Computed values

compound & symmetry & functional & remark & magnetization M [Bohr magnetons per atom] & lab value \\
\hline
MnZrBr6 & R3 & r2SCAN+U+rVV10 & the magnetic order is undecided & 0.6 & - \\
Cr2SbAsO6 & Pmc21 & DFT-r2SCAN & - & 0.0 & - \\
TiHg & P4/nmm & DFT-r2SCAN & - & 0.0 & - \\
Sb$_4$Te$_2$Se & R$\bar{3}$m & DFT-PBE & - & 0.0 & - \\
perovskite YTiO$_3$ & - & HSE06+D3 & - & 0.2 & saturation moment per atom = 0.168 μB (orthorhombic GdFeO3-type perovskite, single crystal, 5 K, SQUID magnetometry) \\
GaGeAsSe & P-3m1 & r2SCAN+rVV10 & - & 0.0 & - \\
YCdGe & P$\bar{6}$2m & DFT-PBE & - & 0.0 & - \\
ZrCuIn & F$\bar{4}$3m & DFT-PBE & - & 0.0 & - \\
K$_3$AuCl$_2$ & I4/mmm & r2SCAN+rVV10 & - & 0.0 & - \\
SrGeO3 & Pm-3m & r2SCANh & - & 0.0 & - \\
HfOsAs & Pnma & DFT-r2SCAN & - & 0.0 & - \\
rubidium manganese bromide (RbMnBr$_3$) & Pm$\bar{3}$m & DFT-r2SCAN & - & 0.0 & - \\